Calculated properties

pyrochlore Ce₂Nd₂O₇ by r2SCAN+rVV10 => formation energy -3.7 eV per atom
HfNbGaC (P63mc) by r2SCAN => formation energy -0.7 eV per atom
Ba₂La₄CuPtO₁₀ (Cmmm, no. 65) by r2SCAN+U => formation energy -3.0 eV per atom
K₃GdBr₆ (C2, no. 5) by r2SCAN+rVV10 => formation energy -2.0 eV per atom
IrGa₃ (P4₂/mnm, no. 136) by r2SCANh => formation energy -0.4 eV per atom [measured: formation enthalpy -165 kJ/mol (298 K, direct synthesis calorimetry)]
NaInS2 (R-3m) by r2SCAN => formation energy -1.1 eV per atom
Ti₃AlC₂ (P6₃/mmc, no. 194) by LDA => formation energy -0.8 eV per atom
Sc₃Ir₅Si₂ (P4/mbm, no. 127) by r2SCAN+rVV10 => formation energy -1.0 eV per atom
HgGa₄As₄S (R3m, no. 160) by HSE06+D3 => formation energy -0.4 eV per atom
Mn₃Co₂RhAs₃ (Amm2, no. 38) by r2SCAN => formation energy -0.4 eV per atom
Sc4SbS3 (R-3m) by r2SCAN+rVV10 => formation energy -1.9 eV per atom
Al3BC3 (P63/mmc) by HSE06 => formation energy -0.2 eV per atom
double perovskite LiBa2ReO6 (Fm-3m) by r2SCAN => formation energy -2.6 eV per atom
SiP2O7 (P63/m) by HSE06 => formation energy -2.4 eV per atom
YSc₃O₆ (P2₁/m, no. 11) by r2SCAN => formation energy -3.8 eV per atom
TiPtZn₂ (Fm3̄m, no. 225) by LDA => formation energy -0.5 eV per atom
BaPbTi2O6 (Amm2) by r2SCAN => formation energy -3.0 eV per atom
Ag2MgSnSe4 (I-42m) by r2SCAN+rVV10 => formation energy -0.6 eV per atom
Cu2MgIn2S5 (C2221) by r2SCAN => formation energy -0.8 eV per atom
Co₅Al₆ (Immm, no. 71) by r2SCAN => formation energy -0.5 eV per atom
Ti₂As (I4/mmm, no. 139) by r2SCAN => formation energy -0.9 eV per atom
Zr₁₅WO₃₂ (I4̄2m, no. 121) by r2SCAN => formation energy -3.6 eV per atom
ScMn₆Ge₆ (P6/mmm, no. 191) by r2SCAN => formation energy -0.3 eV per atom
NiCo₃Sb₃S₅ (R3, no. 146) by r2SCAN => formation energy -0.3 eV per atom
K₂BaSnTe₄ (I4̄2m, no. 121) by r2SCAN+rVV10 => formation energy -1.2 eV per atom
SrAg₃As₂ (C2/m, no. 12) by r2SCAN+rVV10 => formation energy -0.4 eV per atom
Ti₄V₂Ge₅ (Ibam, no. 72) by r2SCAN => formation energy -0.6 eV per atom
D022 NbPd₃ (I4/mmm, no. 139) by LDA => formation energy -0.5 eV per atom
Al₂BiSb (I4̄2d, no. 122) by r2SCAN => formation energy -0.1 eV per atom
Ga₂₄Ge₅O₄₆(CO₂) (P2/m, no. 10) by r2SCANh => formation energy -2.0 eV per atom
Ba₂PdZn (R3m, no. 160) by r2SCAN+rVV10 => formation energy -0.4 eV per atom
Ga₁₆Mo₇O₄₂(SO₆) (Fmmm, no. 69) by r2SCANh => formation energy -1.9 eV per atom